Simulation summary

compound	symmetry	case	method	mean atomic volume [A^3/atom]	experiment
ditantalum pentoxide	Cmmm	-	r2SCAN meta-GGA	13.9	Ta2O5 (Pmmm): volume 12.73 Å³/atom (diffraction)
quartz (silicon(IV) oxide)	P3$_{2}$21	(11$\bar{2}$0) in-plane biaxial strain of -1.5%	PET-MAD-S 1.6 (machine-learned potential)	12.3	unstrained SiO2 (P3221): volume 13.03 Å³/atom (diffraction)
ordered Cd$_{0.2}$Mg$_{0.8}$O	I$\bar{4}$m2	(001) in-plane biaxial strain of -2.4%	SCAN	12.4	-
W-Pb compound WPb$_{2}$	P6$_{2}$22	-	EAM (force field)	25.9	-